DFT results

Formula, Space group, System, Theory, Atomic volume [Å³/atom], lab value
Sc3ZrRh4SbTe3, P-43m, -, DFT-r2SCAN, 20.7, -
SrCuGa, No. 62, -, DFT-r2SCAN, 21.7, -
MnTiO4, No. 14, -, r2SCAN+U, 9.9, -
Sr3Lu(BO3)3, No. 173, -, DFT-HSE06, 12.9, -
MgS, F-43m, -, DFT-r2SCAN, 22.7, MgS (Fm-3m): volume 17.61 Å³/atom (diffraction)
Li3TaO4, No. 217, -, DFT-HSE06, 9.3, Li3TaO4 (C2/c): volume 9.39 Å³/atom (diffraction)
Ta17C9N10, No. 12, -, DFT-r2SCAN, 11.2, -
Zr2Ni7, No. 12, -, DFT-r2SCAN, 12.6, volume 12.76 Å³/atom (diffraction)
Ni18Ge7Si2, No. 187, -, DFT-r2SCAN, 11.3, -
Sr8La4Cu3O6N6, Immm, -, DFT-r2SCAN, 17.6, -
MnWN2, No. 194, -, DFT-r2SCAN, 10.1, -
Cu3WAsSe3, No. 35, without spin polarization, DFT-r2SCAN, 21.8, -
BaRuO3, No. 63, -, DFT-r2SCAN, 13.9, BaRuO3 (R-3m): volume 13.78 Å³/atom (diffraction)
Hf2Ta4Al7, No. 166, -, DFT-r2SCAN, 16.8, -
WSi2, No. 15, -, DFT-r2SCAN, 13.4, WSi2 (I4/mmm): volume 13.48 Å³/atom (diffraction)
CdGe11Te12, P3m1, -, r2SCAN+D4, 28.1, -
GaNb7O12, No. 146, -, DFT-r2SCAN, 13.3, -
TlIn3O3(OH)5F, Pmn21, -, HSE06+D3, 10.2, -
PdCu3In2, No. 164, -, DFT-r2SCAN, 15.2, -
Lu3MgCo7Ga, No. 160, -, DFT-r2SCAN, 14.8, -
Mg2Ir2Zn, No. 139, -, DFT-r2SCAN, 15.2, -
AlTi2TaN4, No. 194, -, DFT-PBEsol, 9.4, -
EuMg2Au4, I4/mmm, -, DFT-r2SCAN, 20.0, -
CdSb2O6, No. 150, -, r2SCAN+rVV10, 12.3, -